DFT results

[HISS+SOC] Ta2NbP3 (tantalum niobium phosphide), thin (10-10)-oriented layer, thickness ≈ 10 Å, indexed as {11-20} in the underlying hexagonal cell, Ti substituted for the outermost Ta: average DOS within approximately ±0.2 eV of the Fermi level = 0.405 states/eV per atom
[HSE] intermetallic Zr5Sn3 (P6_3/mcm, No. 193), Sb-for-Sn substitution, substitution level 1/12 (remark: doubtful: it includes the strain energy of another functional's geometry): substitution energy = -0.51 eV
[revTPSS] ordered AgInTe0.5S1.5 (C2, No. 5) (remark: doubtful: it includes the strain energy of another functional's geometry): excess enthalpy over a mechanical mixture of I-42d AgInTe2 and I-42d AgInS2 = 14.42 meV/atom
[r²SCAN] intermetallic Ni5Pt3Pd6Al2 (C2, No. 5) (remark: doubtful): average DOS within approximately ±0.4 eV of the Fermi level = 0.774 states/eV per atom, excess enthalpy over a mechanical mixture of I4/mmm Pt4Pd3Al and I4/mmm Ni4Pd3Al = -29.86 meV/atom
[r²SCAN] eldfellite (FeNaO8S2), neutral S vacancy, 36-site supercell (remark: not the ground state; doubtful): total spin magnetic moment of the cell = 15 μB
[r²SCAN+rVV10] As3Nb4P3Ta2 (C2, No. 5), neutral P on the Nb site (site 3 of 3), 36-site supercell: calculated E_LUMO − E_HOMO = 0.000 eV
[PET-OMat-S (machine-learned potential)] ClSbSe, N-for-Se substitution in a sheet, substitution level 1/10: substitution energy = 1.67 eV
[mTASK] Mg2Si (Fm-3m), Nb substituting for Mg, 3.85% Nb (remark: doubtful): total spin magnetic moment of the cell = 3 μB
[GGA-PBEsol] Lu2Si2O7 (lutetium pyrosilicate) (C2/m, No. 12), Mo-for-Si substitution, substitution level 1/6 (remark: doubtful): calculated max. energy gap near E_F = 3.109 eV [expt.: undoped Lu2Si2O7 (C2/m): optical gap = 7.15 eV (10 K, exciton peak in synchrotron VUV luminescence excitation)]
[GGA-PBEsol] Ti4RuFe3 (P4/mmm): elastic stiffness coefficient c33 = 419.9 GPa, elastic stiffness coefficient c44 = 76.98 GPa, ν (Hill average) = 0.295, polycrystalline longitudinal sound velocity = 6.889 km/s, transverse sound velocity v_t of the polycrystalline aggregate = 3.717 km/s, Debye temperature from elastic constants = 527.2 K
[r²SCAN+D4] AgLaSeTe (R-3m, No. 166), neutral Se self-interstitial, 32-site supercell: calculated max. energy gap near E_F = 1.403 eV, calculated E_LUMO − E_HOMO = 1.403 eV
[r²SCAN] CsAuH3 (I4/mmm), Rb substituting for Cs, 1 in 6: substitution energy = 0.13 eV
[r²SCAN] ordered Ga0.8Al0.2P0.6As0.4 (Cm, No. 8): unit-cell edge length a = 12.99 angstrom, b-axis lattice constant = 3.920 angstrom, lattice parameter c = 9.593 angstrom
[GGA-PBEsol] Cu2Sn3, (0001) film, about 8 Å thick, with Ni for the outermost Cu: mean nearest-neighbour (NN) spacing = 2.501 angstrom, vertical distance between the top and bottom atoms = 7.108 angstrom, shortest interatomic distance between a substituted site and the remainder of the film = 2.340 angstrom
[MACE-MPA-0+D3(BJ) (machine-learned potential)] La2FeAlO6 (I4/m) (remark: not the ground state; without LO-TO splitting): maximum zone-center phonon frequency (no LO-TO splitting) = 565 cm-1
[MS0] KRh2As2 (potassium rhodium arsenide) (I4/mmm, No. 139): average DOS within approximately ±0.2 eV of the Fermi level = 0.274 states/eV per atom
[r²SCAN] C3Hf6O2 (C2/m, No. 12): calculated energy gap = 0.00 eV
[r²SCAN] TiPdZnAl (F-43m), (110) surface, 10.9 Å film: surface formation energy = 1.41 J m-2
[r²SCAN] intermetallic Ru3CuNiAl5 (Pm, No. 6): density = 7.204 g/cm³, mean nearest-neighbour (NN) spacing = 2.526 angstrom, unit-cell edge length a = 6.484 angstrom, b-axis lattice constant = 3.038 angstrom, lattice parameter c = 6.558 angstrom, cell angle beta (conventional cell) = 91.04 degrees
[r²SCAN] intermetallic TiVAl2(110) slab (P4/mmm, No. 123), 3.8 Å thick film: mean nearest-neighbour (NN) spacing = 2.623 angstrom, z_max − z_min of the slab's atomic positions = 1.960 angstrom, shortest interatomic distance = 2.497 angstrom
[PET-OMat-S (machine-learned potential)] GeSb2Te4 (R3m), Pd substituting for Ge, 1 in 7 (remark: doubtful: it includes the strain energy of another functional's geometry): substitution energy = -0.04 eV
[HSE] intermetallic Ba8Pt2Pd3 (C2/m, No. 12), neutral Pt on the Pd site (site 2 of 2), 26-site supercell: average DOS within approximately ±0.4 eV of the Fermi level = 0.453 states/eV per atom
[GGA-PBEsol] intermetallic Mg8Au3Sn2 (Cmmm, No. 65): average volume per atom = 22.1 A^3/atom
[rVV10] MoReS3Se (P2/m, No. 10): calculated energy gap = 0.00 eV